Calculated properties

[r2SCAN] Ni₄PdSn (space group P1̄): density of states within about 0.4 eV of the Fermi energy = 1.350 states/eV per atom
[optB88-vdW] YB6 (space group Pm-3m): density of states within about 0.4 eV of the Fermi energy = 0.123 states/eV per atom
[PBEsol] BaCa₂Au₂ (space group I4/mmm), (100) surface plane, 7.2 Å thin film: density of states within about 0.2 eV of the Fermi energy = 0.692 states/eV per atom
[rVV10] Na₂PdCl₆ (space group R3̄) (remark: doubtful): directionally averaged hole effective mass (harmonic mean) = 1.306 m_0
[PBEsol] TaFeGe (space group Pnma), (010) surface plane, 3.8 Å thin film: net spin moment = 0.30 μB per atom
[evGW0@r²SCAN] ScSb₅Se₃Te₆ (space group P1): calculated largest energy gap near the Fermi level = 0.757 eV, calculated E_LUMO − E_HOMO = 0.757 eV
[r²SCAN+SOC] ordered In₀.₄Ga₀.₆P₀.₈As₀.₂ (space group Cm), (010) surface plane, 4.0 Å thin film (remark: doubtful: it includes the strain energy of another functional's geometry): surface energy = 0.59 J/m2
[LDA] high-temperature tetragonal NbPO₅, Ta_Nb defect, site fraction 1/4 (remark: doubtful: it includes the strain energy of another functional's geometry): substitution energy = -0.43 eV
[PET-OMat-S (machine-learned potential)] Mg2SeTe (space group R3m), (11-20) surface, 15.3 Å film: surface energy = 0.32 J/m2
[PBEsol] Nb₂WCrC₂ (space group P4mm): bulk modulus B = 293 GPa
[PBEsol+DMFT] Cu3Nb2O8 (space group P-1), (001) surface, 11.5 Å film (remark: not the ground state): calculated Eg = 2.73 eV; vs measured: Cu3Nb2O8 (P-1): band gap = 2.5 eV (film, 145 nm, 295 K, UV-vis absorption edge)
[r2SCAN] Cu₄MnTe₄ (space group I4̄2m): density of states within about 0.2 eV of the Fermi energy = 0.421 states/eV per atom, spin polarization near the Fermi level = 29.71 %, maximum atom-resolved spin moment = 3.918 Bohr magnetons
[GW (G0W0@r²SCAN)] BaOsF₆ (space group R3̄m), (112̄0) surface plane, 7.5 Å thin film: calculated Eg = 4.53 eV
[rev-vdW-DF2] Rh₄Ni (space group I4/m): density of states within about 0.2 eV of the Fermi energy = 1.519 states/eV per atom
[r²SCAN+D3(BJ)-ATM] CuI₂Br (space group P2₁/m): average electron effective mass = 1.82 m_0
[vdW-DF2] Ti3Co2Ni (space group C2/c) (remark: doubtful: it includes the strain energy of another functional's geometry): formation energy per atom = -0.38 eV/atom
[r2SCAN] Sr2Rh, (111) film, about 8 Å thick: electron work function = 2.38 eV
[WC] Nb₂Co₇, film with its surfaces parallel to the (001) planes, thickness ≈ 12 Å, Ru substituted for the outermost Co: density of states within about 0.2 eV of the Fermi energy = 1.235 states/eV per atom, spin polarization near the Fermi level = -22.58 %, maximum atom-resolved spin moment = 0.895 Bohr magnetons
[HSE06] Ge₆SnTe₈ (space group R3̄), two-dimensional (2D) nanosheet, 1 ML: EA = 4.88 eV
[r²SCAN+D3(BJ)] ordered Hf₀.₅Zr₀.₅S₂ (space group Cm): formation energy per atom = -1.88 eV/atom
[r²SCAN+D3(BJ)-ATM] Zr3InCN (space group P-3m1), neutral Zr-on-In antisite, 36-atom cell, from the pure elements: formation enthalpy = 1.26 eV
[r²SCAN+SOC] Hf₆Zr₂CN₇ (space group Pmmm), V_Hf⁰ defect (site 1 of 4), relative to the pure elements, supercell of 32 atoms (remark: doubtful: it includes the strain energy of another functional's geometry): formation enthalpy = 2.12 eV
[r²SCAN50] InSnVBr₆ (space group P312), Tl_In defect, site fraction 1/6: calculated largest energy gap near the Fermi level = 2.627 eV, total spin magnetic moment of the cell = 12 Bohr magnetons, maximum atom-resolved spin moment = 2.652 Bohr magnetons
[PBEsol] Li₂MgIn (space group Fm3̄m), (110) surface plane, 14.1 Å thin film: surface energy = 0.75 J/m2